First-principles data

HSE06@PBE run on trigonal CdHgZn2S4 [P3m1] finished: calculated band gap = 1.64 eV
GW (G0W0 from PBE) run on rhombohedral InGaS3 [R3c] finished: calculated band gap = 1.06 eV [lab value: InGaS3 (P61): band gap 2.73 eV (imaging spectroscopic ellipsometry)]
HSE06 run on monoclinic Mg2CdHg2S2Te3(010) slab [Cm], slab thickness = 4.4 Å finished: calculated band gap = 2.95 eV
HSE06 run on orthorhombic Mg2SnO4(100) slab [Pbam], slab thickness = 13.0 Å finished: calculated band gap = 3.20 eV
PBEsol run on orthorhombic Ti2Mo2CN [Imm2] finished: calculated band gap = 0.00 eV
LDA run on rock-salt YS [Fm-3m], (001) surface, 10.9 Å film finished: calculated band gap = 0.00 eV [lab value: bulk YS (Fm-3m): band gap 0 eV (a metal, no gap)]
PBE run on SnPbGe2Si16 [Pm] finished: calculated band gap = 0.00 eV
r2SCAN run on orthorhombic LiGaS2(100) slab [Pmn21], slab thickness = 17.1 Å finished: calculated band gap = 2.56 eV [lab value: LiGaS2 (Pna21): optical gap 4.02 eV (at 80 K, from a Tauc plot of absorption, on a single crystal)]
HSE06 run on tetragonal VCo3N [P4/mmm] finished: calculated band gap = 0.00 eV
HSE06 run on WMoTe4 [Cm], sheet, 2 layers finished: calculated band gap = 1.42 eV
PW91 run on orthorhombic TaNbAsP [Imm2] finished: calculated band gap = 0.00 eV
vdW-DF2 run on orthorhombic NiSi(010) slab [Pmmn], slab thickness = 8.2 Å finished: calculated band gap = 0.00 eV [lab value: bulk NiSi (Pnma): band gap 0 eV (a metal, no gap)]
HSE06 run on beta-Zn2V2O7 finished: calculated band gap = 3.32 eV
PBEsol run on rhombohedral ordered Ge0.5Si2.5C(11-20) slab [R3m], slab thickness = 4.9 Å finished: calculated band gap = 0.00 eV
WC run on Tl2TiF6 [P-3m1] finished: calculated band gap = 3.75 eV
PBE run on GaSb [P4/mmm], (110) surface, 11.6 Å film finished: calculated band gap = 0.00 eV [lab value: bulk GaSb (sphalerite, F-43m): band gap 0.72 eV]
HSEsol run on GeSiO4 [C2] finished: calculated band gap = 5.64 eV
HSEsol run on orthorhombic ScTaO4 [Cmc21] finished: calculated band gap = 4.94 eV
PBE run on rhombohedral WSTe [R3m], freestanding sheet, 4 monolayers finished: calculated band gap = 0.00 eV
HSE06 run on Tl2O [R-3m] finished: calculated band gap = 1.01 eV
r2SCAN+D3(BJ) run on orthorhombic NaGaBr4 [Cmcm] finished: calculated band gap = 3.69 eV
PBE0@PBE run on orthorhombic ordered AlSe0.5S0.5(100) slab [Pmn21], slab thickness = 7.5 Å finished: calculated band gap = 3.00 eV
WC run on CaF2-type NiSi2 finished: calculated band gap = 0.00 eV
AM05 run on In3P2Sb [Imm2] (remark: doubtful: so small a gap may close between the k-points) finished: calculated band gap = 0.09 eV
HSE06@PBE run on monoclinic AlSe [C2/m], freestanding sheet, 2 monolayers finished: calculated band gap = 2.17 eV
r2SCAN run on tetragonal ordered CoGe0.4Si0.6(101) slab [P4/mmm], slab thickness = 10.8 Å finished: calculated band gap = 0.00 eV
PBE+D3(BJ) run on Janus PtSSe, freestanding sheet, 2 monolayers finished: calculated band gap = 0.36 eV
HSE06 run on AlInPAs [Pm] finished: calculated band gap = 1.72 eV
PBE0@PBE run on WZ AlAs(11-20) slab, slab thickness = 10.0 Å finished: calculated band gap = 2.85 eV [lab value: bulk AlAs (cubic, F-43m): band gap 2.16 eV (indirect)]
HSEsol run on BiSb3Te6 [Cm] finished: calculated band gap = 0.15 eV [lab value: BiSb3Te6 (alloy, R-3m): band gap 0.17 eV (FTIR absorption edge)]
WC run on ordered Mg0.5Zn0.5O, thin film exposing the (110) face, t_film ≈ 8 Å, surface ∥ parent {100}_cubic, outermost Zn → Hg finished: calculated band gap = 0.00 eV
PBE run on monoclinic ordered Hf0.5Ti0.5O2(001) slab [P21], slab thickness = 5.1 Å finished: calculated band gap = 2.87 eV [lab value: Hf0.5Ti0.5O2 (orthorhombic, Pbcn): optical gap 3.42 eV (nanostructure, nanocrystalline sputtered film, allowed indirect transition, optical transmission)]